First-principles data

Experimentally, LiGaSe2 (Pna21) has a band gap of 3.3 eV (powder, diffuse reflectance). At the r2SCAN+rVV10 level, LiGaSe2 [Pna2_1, No. 33] shows a theoretical band gap of 2.75 eV.
According to r²SCAN, the (001) surface of SmCo2Si2 [I4/mmm] (no spin) has a work function of 2.08 eV.
According to r2SCAN+rVV10, rock-salt MgS [Fm-3m] has an interband spacing to the next-higher band at the electron band edge of 1.37 eV, a minimum splitting between the top two valence bands near the VBM of 0.00 eV, a smallest principal effective mass of holes of 1.00 mₑ, a mh* along the heaviest direction of 1.00 mₑ, a depth of the highest opposite-spin valence state below the valence band maximum of 0.00 eV and a vertical energy spacing from the valence band edge to the next band below of 0.00 eV.
According to r²SCAN, alpha-GaO(OH) [Pnma, No. 62] has a bulk modulus K of 141 GPa.
At the r²SCAN level, Sb12SiO20 [I23, No. 197] shows a ΔHf of -1.48 eV/atom.
At the an optimally tuned hybrid (PBE-based, with a spin-orbit correction) level, chalcopyrite ZnSiAs2 [I-42d] shows a theoretical band gap indirectness (E_dir − Eg) from the optimally tuned hybrid of 0.00 eV.
According to r2SCAN+rVV10, Ca4Al2Si2O11 [C2] has an equilibrium crystal shape (ECS) flatness of 1.29 and a largest {hkl} Wulff area fraction of 27 %.
According to r²SCAN, Ti3Ta2MoB4 [Amm2, No. 38] has a V/N of 11.8 Å³ per atom.
At the BEEF-vdW, on RPBE's structures level, a Ni2HfSb(10-12) slab [P6_3/mmc, No. 194] shows a BEEF-vdW adsorption energy of CH3 of 0.13 eV.
According to r²SCAN, Sc3HfTa2N6 [Cmcm, No. 63] has a ΔHf of -1.92 eV/atom.
According to r2SCANh, LiCuTe [F-43m, No. 216] has a theoretical band gap of 1.99 eV.
At the r2SCAN+rVV10 level, Sc3SiS2 [C2/m, No. 12] shows an elastic shear modulus of 66 GPa and an E of 161 GPa.
At the the study of a defect (r2SCAN, along one configuration coordinate) level, a Cr-on-Zr substitution in PbZrO3 [Pbam, No. 55] shows a defect luminescence FWHM at 300 K of 0.69 eV and a defect Huang-Rhys factor S of 15.5.
At the r²SCAN level, the (110) surface of La16Si11Sb [P-4] shows a work function of 3.16 eV.
According to r²SCAN, Hf2SiC [P6_3/mmc, No. 194] has a bulk modulus K of 172 GPa.
According to r²SCAN, a TaWB(150) slab [Cmcm, No. 63] has a work function of 4.78 eV.